According to PET-MAD-S 1.6 (machine-learned potential), CdCu3S4 (P3m1) has a C$_{44}$ of 13.18 GPa. According to PBEsol, tetragonal Al3 C2 F1 (P-4m2) has a density of states within about 0.2 eV of the Fermi energy of 0.140 states/eV per atom. At the PBE level, triclinic Al3 As1 Ga3 P5 (P1) shows an a of 5.545 Å, a b lattice parameter of 6.786 Å, a cell parameter along the c axis of 7.840 Å, a mass density of 3.378 g/cm3, a mean nearest-neighbour (NN) spacing of 2.389 Å and a minimum first-shell coordination distance d$_{min}$ of P of 2.380 Å. At the MACE-MPA-0 (machine-learned potential) level, AsFe2SbO6 (R3m) (remark: not the ground state) shows a frequency of the lowest Γ-point optical mode (negative values denote imaginary frequencies) of 38.60 1/cm. According to r2SCAN, zinc-blende CdSe (F-43m) (+1.5% shear strain between [001] and [110]) has an E(ε) − E(0) of 0.458 meV/atom and a σ$_{shear}$ of 0.341 GPa. At the PBE level, orthorhombic Al3 O9 Sc2 Y1 (Cmmm) shows a cell volume per atom of 10 Å^3/atom. According to PBEsol, rutile SnO2 (P42/mnm) has a frequency of the lowest Γ-point optical mode (negative values denote imaginary frequencies) of 103.9 1/cm. According to PBEsol, orthorhombic Co1 Mn1 Ni2 (Pmmm) (+1% uniaxial strain along [100]) has a maximum distance from Co to its first-shell neighbors of 2.486 Å and an average strain perpendicular to the loading direction of -0.236 %. According to rev-vdW-DF2, AlB7Sb8 (Pmm2) has a ΔE$_{f}$ of 0.9 eV atom⁻¹. At the PBEsol level, monoclinic Ge11 Sn5 (Pm) shows a cell volume per atom of 26 Å^3/atom. According to PBEsol, monoclinic Li1 Nb1 O3 (C2/m) (+0.8% uniaxial strain along [100]) (remark: doubtful) has a directionally averaged hole effective mass (harmonic mean) of 1.496 m_e. When ScN (Fm-3m) is measured, the volume is 11.46 Å³/atom (diffraction). At the LDA level, ScN (Fm-3m) shows a cell volume per atom of 11 Å^3/atom. According to AM05, cubic Hf1 Mg1 O6 Pb1 Ti1 (F-43m) has a ΔE$_{f}$ of -2.5 eV atom⁻¹. According to PBE+U, tetragonal As2 K2 Mn1 O7 (P-42$_{1}$m) has a ΔE$_{f}$ of -2.0 eV atom⁻¹. At the PET-MAD-S 1.6 (machine-learned potential) level, trigonal Al1 B1 Ga1 Sb3 (P3m1) (remark: without LO-TO splitting) shows a highest phonon wavenumber at q = 0 (without LO–TO splitting) of 546 1/cm. According to r2SCAN, GeC3O8 (C2) (+4.5% biaxial strain in the (001) plane, other dimensions held) (remark: doubtful) has an E(ε) − E(0) of 21.10 meV/atom. According to rigid-ion Morse (force field), rhombohedral Mg2 O6 Si1 Sn1 (R3) (+3% biaxial strain in the (0001) plane) has a cell volume per atom of 11 Å^3/atom. According to HSE06, SnGe6Si (P3m1) (-1.5% uniaxial strain along [0001]) has a calculated band gap of 0.0 eV. According to PBEsol, B1 InN (+0.8% biaxial strain in the (001) plane) (remark: doubtful) has a density of states within about 0.2 eV of the Fermi energy of 0.010 states/eV per atom. According to MACE-MPA-0+D3(BJ) (machine-learned potential), HfZrGe2O8 (I-4) (+0.8% biaxial strain in the (001) plane) has an E(ε) − E(0) of 1.777 meV/atom and an average of the two in-plane principal stresses (tension taken as positive) of 3.338 GPa. According to PBEsol, trigonal Ga1 In1 O6 Sc2 (P-3m1) (+2% biaxial strain in the (0001) plane) has an a of 3.435 Å, a cell parameter along the c axis of 12.24 Å, a mass density of 4.920 g/cm3, a mean nearest-neighbour (NN) spacing of 2.078 Å, a minimum first-shell coordination distance d$_{min}$ of Ga of 2.167 Å and a maximum distance from Ga to its first-shell neighbors of 2.167 Å. As measured, unstrained O2 Zr1 (monoclinic, P21/c) has a smallest direct gap of 5.3 eV (electron energy loss spectroscopy). At the LDA (VWN) level, orthorhombic O2 Zr1 (Pca2$_{1}$) (-2% biaxial strain in the (001) plane) shows a calculated min. direct gap of 3.795 eV. At the HSE06 level, ST12 Ge (+1.5% uniaxial strain along [110], other dimensions held) (remark: doubtful: the step to a band edge, which was taken from another method's bands, may not hold here) shows a calculated band gap of 0.6 eV. According to HSE06@PBE, lithium niobate-type ZnGeO$_{3}$ (-1% biaxial strain in the (0001) plane) has a calculated min. direct gap of 3.598 eV. At the mBJ level, rhombohedral Ge2 O10 Zr3 (R-3m) (at 2 GPa) shows a calculated min. direct gap of 3.404 eV. According to r2SCAN, orthorhombic F6 In1 K1 Mn1 (Imma) has a total magnetic moment per atom of 0.0 μ_B/atom. According to PBE+U, monoclinic Co2 O4 Rh1 (Cm) has an a of 9.788 Å, a b lattice parameter of 6.556 Å, a cell parameter along the c axis of 5.925 Å and an angle β between the conventional lattice vectors a and c of 126.5 degrees. At the r2SCAN level, tetragonal C1 Ge1 Si2 (I-42d) (+2% biaxial strain in the (001) plane) (remark: doubtful) shows an E(ε) − E(0) of 9.099 meV/atom. According to PBE+D3(BJ), monoclinic In1 Nb1 S2 Se2 (Pm) (+1.5% uniaxial strain along [001]) has an E(ε) − E(0) of 0.789 meV/atom and a uniaxial stress (tension positive) of 0.808 GPa. According to PET-MAD-S 1.6 (machine-learned potential), monoclinic Nb1 Ta5 (P2/m) (-1.2% uniaxial strain along [001]) has a cell volume per atom of 18 Å^3/atom. At the HSE06 level, tetragonal Nb1 O4 Ru1 (I-4m2) shows a total magnetic moment per atom of 0.2 μ_B/atom. At the SevenNet-l3i5 (machine-learned potential) level, tetragonal Ag3 Fe2 Ni3 (P4mm) shows a cell volume per atom of 14 Å^3/atom.